{"compound": "tetragonal Mg3NiPt2Sn3", "space_group": "I-4m2, No. 119", "method": "r2SCAN meta-GGA", "density [g/cm³]": 8.07, "energy above competing phases [meV/atom]": 11, "cohesive energy [eV/atom]": 4.00, "states at Fermi level [per eV per atom]": 0.44}
{"compound": "tetragonal Tl2SrCl4", "space_group": "I4/mmm, No. 139", "method": "r2SCAN+rVV10", "net magnetic moment [μB/atom]": 0.00}
{"compound": "tetragonal ScAu2", "space_group": "I4/mmm, No. 139", "method": "r2SCAN, for the best-conducting or the mean polarisation", "remark": "above a zero of ε1 at 1.03 eV that is too damped to count", "energy of the lowest plasmon for the best-conducting or the mean polarisation [eV]": 11.41}
{"compound": "Sr2YNbO6", "space_group": "P21/c", "method": "HSE06 hybrid DFT", "calculated least direct gap [eV]": 4.92, "lab value": "band gap 3.9 eV (powder, diffuse reflectance)"}